Computed values

Q: What does r2SCAN+rVV10 give for FeNiCuKrS4 in No. 12?
A: The atomic volume is 19.8 Å³ per atom.

Q: What does r²SCAN give for Fe2SBr2 in No. 5?
A: The highest magnetic moment on any atom is 3.34 μB, the spontaneous magnetization is 0.00 T and the E(lowest non-FM order) − E(FM) is -117 meV per magnetic atom.

Task: estimate the r²SCAN result for AlFeO3 in No. 161.
Answer: atomic volume 9.2 Å³ per atom
In the lab, AlFeO3 (Pna21) shows a volume of 9.82 Å³/atom (30 K, diffraction).

Q: What does r²SCAN give for Ti3Mg2 in No. 63?
A: The formation enthalpy is 0.03 eV per atom.

Q: What does r²SCAN give for In3Ni2Sc4Si in No. 51?
A: The mass density is 5.75 g/cm³, the energy relative to competing phases is 94 meV per atom, the energy of cohesion is 4.30 eV per atom and the density of states at the Fermi level is 0.49 per eV per atom.

Task: estimate the G0W0@r2SCAN result for Ba2GeS4 in No. 62.
Answer: calculated smallest vertical QP gap minus fundamental QP gap (G₀W₀ without e–h interaction) 0.00 eV

Q: What does r²SCAN give for ZnWN2 in P3m1?
A: The mass density is 11.27 g/cm³ and the energy of cohesion is 5.17 eV per atom.

Task: estimate the r2SCAN+U result for VCuKOF5 in No. 9 (remark: not an altermagnet, but too close in energy to one to be ranked).
Answer: maximum spin polarization of the current over all directions 0.00 %, maximum altermagnetic spin splitting 0.00 eV and average AM spin splitting 0.000 eV

Task: estimate the r2SCAN+rVV10 result for Mn2Nb in No. 139 (no spin).
Answer: formation enthalpy 0.36 eV per atom
As measured, Mn2Nb (C14 Laves, MgZn2-type, P63/mmc) has a formation enthalpy of -45.04 kJ/mol, or -0.1556 eV/atom (298 K, drop isoperibolic calorimetry in Ni bath).

Q: What does r²SCAN give for AuMgCuO2 in No. 14?
A: The highest magnetic moment on any atom is 0.60 μB, the spontaneous magnetization is 0.00 T and the absolute DOS spin polarization at EF is 0.00 %.

Task: estimate the r2SCAN+rVV10 result for LaPO4 in No. 63 (no spin).
Answer: mass density 4.68 g/cm³ and energy of cohesion 6.51 eV per atom
In experiments on LaPO4 (monazite, P21/c), the density is 5.08 g/cm³ (calculated from cell).

Task: estimate the r²SCAN result for La4O5 in No. 166.
Answer: atomic volume 19.1 Å³ per atom

Q: What does r2SCAN+rVV10 give for Hg2O in Cmcm?
A: The atomic volume is 19.2 Å³ per atom.

Task: estimate the r²SCAN result for Be6Pd4CoFe in No. 123.
Answer: formation enthalpy -0.41 eV per atom

Q: What does r²SCAN give for W2Fe2O9 in No. 167?
A: The total magnetic moment per atom is 0.00 μB per atom.

Q: What does r2SCAN+rVV10 give for the (211) facet of AsTe3 in No. 230?
A: The surface energy per unit area is 0.28 J/m2.

Q: What does r2SCAN+U+rVV10 give for InCoTeO5 in No. 11?
A: The formation enthalpy is -1.39 eV per atom.

Q: What does r2SCAN+rVV10 give for BiSr2Ba2SbTe in No. 26?
A: The formation enthalpy is -1.36 eV per atom.

Task: estimate the r2SCAN+rVV10 result for CuPtSe2 in P21/m.
Answer: atomic volume 18.8 Å³ per atom

Q: What does PET-MAD, harmonic, on a structure that the potential relaxed and DFT didn't give for Au2PtHfSr in No. 11?
A: The frequency of the softest zone-centre optic mode with a machine-learning interatomic potential (negative when imaginary) is 7 cm-1, the highest Γ-point phonon frequency without LO-TO splitting (machine-learning potential) is 161 cm-1, the lowest phonon frequency at cell-doubling wavevectors from a machine-learning potential (negative if imaginary) is 3 cm-1, the MLIP minimum phonon frequency ω_min (negative if imaginary, otherwise 0) is 0 cm-1, the highest phonon wavenumber calculated with a machine-learning force field is 163 cm-1 and the ⟨ωph⟩ (ML potential) is 94 cm-1.

Task: estimate the HSE06+D3 result for Sn2ZnSb2 in No. 141.
Answer: mass density 5.88 g/cm³

Q: What does r2SCAN+DMFT at 600 K with a fixed double counting give for Pd3Co2Fe11 in No. 221 (double counting: fixed, bands: r2scan, kelvin: 600)?
A: The smaller of the magnetic-ion shares of the valence and conduction band edge states in DMFT, taken as 0 when no gap exists or a wide band sets it is 0.00 % and the mean persistent Fe moment (DMFT) is 2.28 μB.

Q: What does r2SCAN+rVV10 give for the (11-20) facet of Co3MnTa2 in No. 194?
A: The vacuum work function is 4.44 eV.

Task: estimate the r²SCAN result for Ru2SiO6 in R-3.
Answer: formation enthalpy -1.50 eV per atom